DFT results

r2SCAN+D3(BJ)-ATM predicts that NaBa2AgBr6 [R3] (at 2 GPa) (remark: doubtful) has a theoretical bandgap of 3.60 eV.
HSEsol predicts that orthorhombic HfVW2 [Cmmm, No. 65] (constrained to the NbVW2 lattice) has a theoretical bandgap of 0.00 eV.
As measured, unstrained ZnO (zinc blende, F-43m) has a band gap of 3.27 eV. PBEsol gives cubic ZnO (zinc oxide) [F-43m, No. 216] (uniaxial strain ε = -1.6% along [110]) a theoretical bandgap of 0.59 eV.
mBEEF predicts that trigonal CsScCdBr6 [P312, No. 149] has a theoretical bandgap of 3.50 eV.
Measurements on unstrained GaSe (R3m) find a band gap of 2.1 eV (Photoluminescence). HSE06+D3 predicts that gamma-gallium selenide (uniaxial strain ε = +2.4% along [1-100]) (remark: doubtful: two programs disagree under rev-vdW-DF2) has a theoretical bandgap of 1.65 eV.
HSE06 gives tetragonal Al3NAs2 [I-4m2, No. 119] a theoretical bandgap of 0.98 eV.
PBEsol+U gives rhombohedral LiAg3TiSe3S [R3m, No. 160] a theoretical bandgap of 1.26 eV.
HISS+SOC predicts that IrGe2 [I4/mcm] has a theoretical bandgap of 0.00 eV.
r2SCAN gives orthorhombic TaNbMn [Imma, No. 74] a theoretical bandgap of 0.00 eV.
In the lab, ZnSiAs2 (I-42d) shows a band gap of 1.74 eV (experimental pseudodirect gap quoted from Landolt-Börnstein). M06-SX gives chalcopyrite ZnSiAs2 [I-42d] a theoretical bandgap of 1.80 eV.
SCAN gives tetragonal Co2NbSi2 [I4/mmm, No. 139] a theoretical bandgap of 0.00 eV.
HSE06 gives LuAuF6 [R-3] (on the lattice of YAuF6) (remark: doubtful) a theoretical bandgap of 0.00 eV.